Computed values

Calculations on the Li$_2$PdSi(110) surface (F$\bar{4}$3m) with DFT-r2SCAN yield a γ$_{surf}$ of 0.98 J m-2.

Calculations on anatase-type ZrO2 (I41/amd) with DFT-r2SCAN yield a volume of 14.4 Å³ per atom. As measured, ZrO2 (P21/c) has a volume of 11.74 Å³/atom (diffraction).

Calculations on BeSiO$_3$ (R$\bar{3}$c) with DFT-r2SCAN yield a calculated density of 3.88 g/cm³, an energy above the lowest-energy combination of other phases of 268 meV/atom and a crystal binding energy relative to isolated atoms of 6.14 eV atom⁻¹.

With DFT-r2SCAN, we obtain for BaAg$_4$Al (P$\bar{6}$m2) a highest zone-centre vibrational wavenumber excluding the longitudinal-optical (LO) shift of 213 1/cm, a minimum optical vibrational frequency of 19 1/cm and a ν(Ba) for oscillation in unison with its own images of 77 1/cm.

Calculations on Fe$_2$Co (I4/mmm) with DFT-r2SCAN yield a largest site-resolved magnetic moment of 2.94 μB, a μ$_{0M}$ of 2.51 T, a magnitude of the spin polarization at the Fermi level of 14 % and a FM stabilisation energy against the most favourable competing order of 279 meV per magnetic atom. In experiments on Fe2Co (phase not stated), the saturation magnetisation is 2.43 T (298 K, saturation induction, approximate composition).

Calculations on tolbachite (CuCl2) (C2/m) with r2SCAN+rVV10 yield a calculated density of 3.51 g/cm³, an energy above the lowest-energy combination of other phases of -157 meV/atom and a crystal binding energy relative to isolated atoms of 3.06 eV atom⁻¹. Experiment gives CuCl2 (C2/m) a density of 3.386 g/cm³ and a cohesive energy of 2.85 eV per atom (heats of formation).

Calculations on WMo(BO$_3$)$_2$ (R$\bar{3}$) (temperature: 300, grain: 20, mass of: Mo, mass: 183.8) with Boltzmann equation in r2SCAN+U, with Mo's mass set to 183.8 (remark: without scattering by spins) yield a Tr(κ$_{ph}$)/3 at T = 300 K from the phonon Boltzmann equation at the r2SCAN+U level, with one atomic species assigned a different mass of 33.82 W/m-K, a phonon thermal conductivity κ$_{ph}$ in the best heat-conducting direction at 300 K with the mass of one atomic species altered (Boltzmann transport, r2SCAN with a Hubbard U correction) of 35.07 W/m-K, a lattice thermal conductivity along the least conductive direction at 300 K (BTE, r2SCAN+U, atomic mass of one element modified) of 31.32 W/m-K, a r²SCAN+U Boltzmann-transport phonon thermal conductivity anisotropy factor (maximum/minimum) at 300 K with one element's atomic mass altered of 1.12, an average isotopically pure lattice thermal conductivity at 300 K (BTE, r2SCAN+U, atomic mass of one element modified) of 36.60 W/m-K and an a-axis phonon thermal conductivity κ$_{ph}$ at T = 300 K (Boltzmann transport, r2SCAN with Hubbard U, one element's mass artificially changed) of 35.07 W/m-K.

Calculations on MgSb2 (P43212) with r2SCAN+rVV10 yield a volume of 30.1 Å³ per atom.

Calculations on LiAl$_4$ (Cmmm) with DFT-r2SCAN yield a computed band-gap energy of 0.00 eV.

With r2SCAN+rVV10, we obtain for TeSe$_2$ (R$\bar{3}$m) a shear modulus of 15 GPa and an elastic modulus (E) of 38 GPa.

With DFT-r2SCAN, we obtain for the TaMo$_2$(01$\bar{1}$1) surface (P$\bar{3}$m1) a γ$_{surf}$ of 2.95 J m-2.

Calculations on Be$_5$Al$_6$O$_{14}$ (P1) with DFT-HSE06 yield a computed direct gap E$_g$^dir of 7.60 eV.

Calculations on ScZr$_5$Ni$_3$ (Fmmm) with DFT-r2SCAN yield a current spin polarisation (positive for majority spin) of 0.00 %, a lowest plasma frequency ω$_p$ along any direction of 2.14 eV, a maximum plasma frequency over all directions of 2.46 eV, a product of bulk resistivity and electron mean free path of 20.2 10⁻¹⁶ Ω m², a ρλ along the best axis of 16.6 10⁻¹⁶ Ω m² and a ρ$_{0λ}$ along the worst transport axis of 22.8 10⁻¹⁶ Ω m².

Calculations on VW$_2$B$_6$ (R$\bar{3}$m) with DFT-HSE06 yield a computed band-gap energy of 0.00 eV.

Calculations on Lu$_2$Mo$_2$O$_7$ (I4$_1$/a) with r2SCAN+U yield a largest site-resolved magnetic moment of 1.13 μB, a μ$_{0M}$ of 0.35 T and a FM stabilisation energy against the most favourable competing order of 3 meV per magnetic atom.

With r2SCAN+rVV10, we obtain for BaWO$_3$ (Pm$\bar{3}$m) a calculated density of 9.29 g/cm³, an energy above the lowest-energy combination of other phases of 128 meV/atom, a crystal binding energy relative to isolated atoms of 6.49 eV atom⁻¹ and a N(E$_F$) of 0.26 per eV per atom.

With r2SCAN with the coupling to phonons, we obtain for Pd$_3$Te$_4$ (Fd$\bar{3}$m) an electronic heat capacity coefficient γ$_{el}$ (r2SCAN functional) of 14.37 mJ/(mol K²).

With r2SCAN+U, we obtain for CrB$_4$O$_6$N (P6$_3$/m) a computed band-gap energy of 3.24 eV.

With DFT-HSE06, we obtain for NaSbSe$_2$ (R$\bar{3}$m) a computed direct gap E$_g$^dir of 1.41 eV and a computed E$_g$ (with SOC) of 1.07 eV. As measured, NaSbSe2 (Fm-3m) has a band gap of 1.3 eV (298 K, approximate).

With DFT-HSE06, we obtain for Bi$_6$O$_6$TeBr$_4$ (R$\bar{3}$m) a computed band-gap energy of 1.56 eV.

Calculations on NaBe4Al7O15 (R3m) (temperature: 300, grain: 20) with Boltzmann equation in PET-MAD, on a structure that the potential relaxed and DFT didn't yield an average lattice thermal conductivity at 300 K from the Boltzmann transport equation with a machine-learned potential of 7.56 W/m-K, a κ$_{ph}$ at 300 K along the most thermally conductive direction, from the BTE using a machine learning potential (MLP) of 9.97 W/m-K, a Boltzmann-transport lattice thermal conductivity κ$_l$ along the poorest-conducting direction at 300 K from a machine-learned force field of 2.75 W/m-K, a MLIP-based Boltzmann-transport lattice thermal conductivity anisotropy (highest/lowest direction) at 300 K of 3.62, an isotropic average of κ$_l$ at 300 K in the absence of isotopic disorder (MLFF-based Boltzmann transport calculation) of 7.57 W/m-K and an average phonon linewidth-to-frequency ratio at 300 K from the Boltzmann transport equation with a machine-learned interatomic potential of 1.31 %.

Calculations on GaAl$_4$Sb$_4$As (I$\bar{4}$) with DFT-r2SCAN yield an E$_{form}$ of -0.32 eV atom⁻¹.

Calculations on MgCu$_2$ (P6$_3$/mmc) with DFT-r2SCAN yield a volume of 14.0 Å³ per atom. As measured, MgCu2 (Fd-3m) has a volume of 14.42 Å³/atom (diffraction).

Calculations on KAuAl2Te3Se (I41/acd) with DFT-r2SCAN yield a volume of 33.0 Å³ per atom.